{"formula": "CaLu2O4", "sg": "No. 227", "xc": "SCAN", "calculated smallest direct gap [eV]": 4.166}
{"formula": "Al3P2As", "sg": "P3m1", "case": "at 2 GPa", "xc": "B3PW91", "calculated smallest direct gap [eV]": 3.757}
{"formula": "CuAlS2", "sg": "P42/m", "case": "on the lattice of CuAlSe2", "xc": "SCAN", "calculated smallest direct gap [eV]": 3.579, "measured": "unstrained CuAlS2 (I-42d): band gap = 3.5 eV (optical absorption and thermoreflectance)"}
{"formula": "C3H5N3O8", "sg": "Cmc21", "case": "at 8 GPa", "xc": "HISS", "calculated smallest direct gap [eV]": 6.353, "hole mass (harmonic mean over directions) [m_e]": 4.324}
{"formula": "LiAgC2", "sg": "No. 187", "case": "ε_biax = +1.5% in the (0001) plane", "xc": "HSE12", "calculated smallest direct gap [eV]": 3.805, "hole mass (harmonic mean over directions) [m_e]": 1.260}
{"formula": "Ca3In2O6", "sg": "No. 139", "xc": "DFT-HSE06", "calculated smallest direct gap [eV]": 3.370, "median energy of the optical transitions [eV]": 8.894}
{"formula": "Sn3Pb3Se2Te4", "sg": "No. 8", "xc": "r2SCAN+rVV10", "calculated smallest direct gap [eV]": 0.374}
{"formula": "C13H16Ru", "sg": "P212121", "case": "at 8 GPa", "xc": "HSE06+D3", "calculated smallest direct gap [eV]": 4.253}
{"formula": "zinc orthovanadate", "sg": "No. 12", "xc": "Hartree-Fock", "calculated smallest direct gap [eV]": 13.79, "measured": "Zn3V2O8 (Cmce): band gap = 2.96 eV (powder, UV-vis absorption edge with integrating sphere)"}
{"formula": "ZnHgS2", "sg": "No. 11", "case": "using the CdHgS2 cell parameters", "xc": "GLLB-SC", "calculated smallest direct gap [eV]": 1.866}
{"formula": "Y4Ti3O12", "sg": "No. 148", "case": "using the La4Ti3O12 cell parameters", "xc": "DD-RSH-CAM", "calculated smallest direct gap [eV]": 5.118}
{"formula": "lead hafnate", "sg": "No. 148", "xc": "DFT-PBEsol", "calculated smallest direct gap [eV]": 3.619, "measured": "PbHfO3 (perovskite, Pbam): band gap = 3.4 eV (optical measurement)"}
{"formula": "ZrMoWO8", "sg": "No. 8", "case": "+1.5% [010] uniaxial strain, lateral dimensions fixed", "xc": "evGW0@PBEsol", "calculated smallest direct gap [eV]": 4.971}
{"formula": "Mg2GeTe4", "sg": "No. 121", "case": "using the Mg2SiTe4 cell parameters", "xc": "WC", "calculated smallest direct gap [eV]": 1.228}
{"formula": "BeAg2SiTe4", "sg": "I-42m", "xc": "DFT-HSE06", "calculated smallest direct gap [eV]": 0.917}
{"formula": "Hg2SnGeP4", "sg": "No. 82", "xc": "GW (G0W0@HSE06)", "calculated smallest direct gap [eV]": 0.641}
{"formula": "C2H9N4O4P", "sg": "No. 9", "case": "P = 2 GPa", "xc": "HSE06+D3", "calculated smallest direct gap [eV]": 6.509}
{"formula": "TaIrCuIn", "sg": "No. 216", "xc": "DFT-PBEsol", "calculated smallest direct gap [eV]": 1.080}
{"formula": "BaCa3Se4", "sg": "Cmmm", "case": "on the lattice of BaCa3S4", "xc": "DFT-PBEsol", "calculated smallest direct gap [eV]": 1.437}
{"formula": "C5H10N2Te2", "sg": "No. 15", "case": "P = 6 GPa", "xc": "TPSSh", "calculated smallest direct gap [eV]": 1.898}
{"formula": "CsRbH2", "sg": "P4/mmm", "case": "-1.2% biaxial strain in the (110) plane", "xc": "HSE06@PBE", "calculated smallest direct gap [eV]": 3.830}
{"formula": "BaCaNH", "sg": "No. 186", "case": "-1.2% strain applied along the [0001] axis", "xc": "TASK", "calculated smallest direct gap [eV]": 2.892}
{"formula": "acetonitrile", "sg": "No. 14", "xc": "rVV10", "calculated smallest direct gap [eV]": 6.558}
{"formula": "LiSb3O4Br2", "sg": "No. 38", "case": "ε_biax = -2% in the (100) plane", "xc": "MS1", "calculated smallest direct gap [eV]": 2.827}